With G0W0+BSE, we obtain for Sc2InN3 (P-3m1) (+1% uniaxial strain along [0001], other dimensions held) a refractive index at 589 nm with excitons of 3.136. With HSE06+BSE, we obtain for LuSH (P-6m2, #187) (lattice parameters set to YSH values) a refractive index at 589 nm with excitons of 3.047. Calculations on SrPbCl₄ (P4/mmm, #123) (lattice parameters set to BaPbCl₄ values) with HSE06+BSE yield a refractive index at 589 nm with excitons of 2.140. Calculations on ordered Ga₀.₂₅Al₀.₇₅N (P3m1, #156) with HSE06+BSE yield a refractive index at 589 nm with excitons of 2.229. Calculations on double perovskite Ba₂ScSbO₆ with HSE06+BSE yield a refractive index at 589 nm with excitons of 2.136. With G0W0+BSE, we obtain for ordered Sn₀.₅Si₀.₅O₂ (Cmmm, #65) a refractive index at 589 nm with excitons of 1.875. With HSE06+BSE, we obtain for MgInAlO₄ (R3m, #160) (uniaxial [0001] strain of +1%) a refractive index at 589 nm with excitons of 1.899. With HSE06+BSE, we obtain for AlN (P4₂/mnm, #136) (pressure: 12 GPa) a refractive index at 589 nm with excitons of 2.118. Experimentally, AlN (P63mc) at ambient pressure has a refractive index of 2.15 (infrared). With HSE06+BSE, we obtain for beta-Ga2O3 (C2/m) (+3% biaxial strain in the (010) plane) a refractive index at 589 nm with excitons of 1.999. In the lab, unstrained Ga2O3 (β, C2/m) shows a refractive index of 1.95 (at 589 nm). With G0W0+BSE, we obtain for GaAl₂N₃ (Immm, #71) ((010) biaxial strain, ε = -0.75%) a refractive index at 589 nm with excitons of 2.360. Experiment gives GaAl2N3 (alloy, P63mc) a refractive index of 2.174 (film, in the basal plane, prism coupling at 632.8 nm). With G0W0+BSE, we obtain for MgCdZn₂Se₄ (P-42m, #111) a refractive index at 589 nm with excitons of 2.613. With HSE06+BSE, we obtain for SrHOI (P6₃mc, #186) ((0001) biaxial strain, ε = -2%) a refractive index at 589 nm with excitons of 2.025. Calculations on MgZrN₂ (R-3m, #166) ((0001) biaxial strain, ε = -1%) with HSE06+BSE yield a refractive index at 589 nm with excitons of 3.176. With G0W0+BSE, we obtain for γ-Mg₂GeO₄ (uniaxial [001] strain of +3%) a refractive index at 589 nm with excitons of 1.766. In experiments on unstrained Mg2GeO4 (Fd-3m), the refractive index is 1.769 (powder, at 589 nm, grain immersion in white light). With HSE06+BSE, we obtain for Zn₂HfO₄ (C2/m, #12) ((010) biaxial strain, ε = -0.5%) a refractive index at 589 nm with excitons of 2.048. With HSE06+BSE, we obtain for LaLuO₃ (P6₃/mmc, #194) (lattice parameters set to LaScO₃ values) a refractive index at 589 nm with excitons of 2.094. Calculations on ordered Cs₀.₅K₀.₅Br (Fm-3m, #225) (lattice parameters set to RbKBr₂ values) with HSE06+BSE yield a refractive index at 589 nm with excitons of 1.940. Calculations on TeO₂ (C2, #5) with HSE06+BSE yield a refractive index at 589 nm with excitons of 2.401. As measured, TeO2 (phase not stated) has a refractive index of 2.26 (at 633 nm, circularly polarised light). With HSE06+BSE, we obtain for BiNbO₄ (C2/c, #15) a refractive index at 589 nm with excitons of 2.741. Calculations on ordered Sc₀.₂₅Al₀.₇₅N (Amm2, #38) with HSE06+BSE yield a refractive index at 589 nm with excitons of 2.305. Calculations on NaHS (I4/m, #87) with G0W0+BSE yield a refractive index at 589 nm with excitons of 1.973. Calculations on LaHI₂ (P6₃/mmc, #194) with HSE06+BSE yield a refractive index at 589 nm with excitons of 2.486. With HSE06+BSE, we obtain for InGa₂AlO₆ (R-3, #148) a refractive index at 589 nm with excitons of 1.998. Calculations on La₂AlGaO₆ (R-3, #148) with HSE06+BSE yield a refractive index at 589 nm with excitons of 2.158. Calculations on AcScTeO₆ (P312, #149) (under uniaxial strain of +2% in the [0001] direction, other dimensions fixed) with HSE06+BSE yield a refractive index at 589 nm with excitons of 2.010. With HSE06+BSE, we obtain for SrSnO3 (Cmcm) (+0.8% uniaxial strain along [100]) a refractive index at 589 nm with excitons of 2.061. With HSE06+BSE, we obtain for ZnHfN₂ (I-42d, #122) a refractive index at 589 nm with excitons of 2.613. Calculations on AlBN₂ (P-4m2, #115) with HSE06+BSE yield a refractive index at 589 nm with excitons of 2.219. Calculations on Sr₂GeO₄ (I4/mmm, #139) ((001) biaxial strain, ε = +1%) with HSE06+BSE yield a refractive index at 589 nm with excitons of 2.047. Calculations on ordered Ga₀.₅Al₀.₅N (R-3m, #166) (pressure: 6 GPa) with HSE06+BSE yield a refractive index at 589 nm with excitons of 2.414. Calculations on Ni2In-type CaF₂ with HSE06+BSE yield a refractive index at 589 nm with excitons of 1.642. In experiments on CaF2 (fluorite, Fm-3m), the refractive index is 1.42 (polycrystal, at 2000 nm). Calculations on InAl₂N₃ (I-4m2, #119) (uniaxial [110] strain of -1.5%) with HSE06+BSE yield a refractive index at 589 nm with excitons of 2.479.